Calculated properties

Formula & Space group & System & Theory & Remark & Volume [Å³ per atom] & experimental value \\
\hline
ordered Cd0.5Hg0.5S & P-4m2 & - & DFT-PBEsol & - & 25.2 & - \\
beta-cristobalite-type GeO2 & I-42d & - & DFT-PBEsol & doubtful & 16.1 & GeO2 (P42/mnm): volume = 9.20 Å³/atom (diffraction) \\
Zn2Li5 & R-3m & - & DFT-r2SCAN & - & 16.0 & - \\
hexagonal Li3P & P6_3/mmc & +1% (0001) biaxial strain & PET-OMat-S (machine-learned potential) & - & 14.9 & unstrained Li3P (P63/mmc): volume = 14.63 Å³/atom (167 K, diffraction) \\
SiGe & P-3m1 & - & DFT-PBEsol & - & 21.3 & - \\
Al2SbAs & P-4m2 & - & DFT-PBEsol & - & 26.0 & - \\
cubic TaKO3 & - & [001] axis strained uniaxially by -3% & DFT-PBEsol & - & 12.4 & unstrained TaKO3 (Pm-3m): volume = 12.69 Å³/atom (298 K, diffraction) \\
Ni2LuB2C & I4/mmm & - & PET-OMAD-S (machine-learned potential) & - & 10.3 & - \\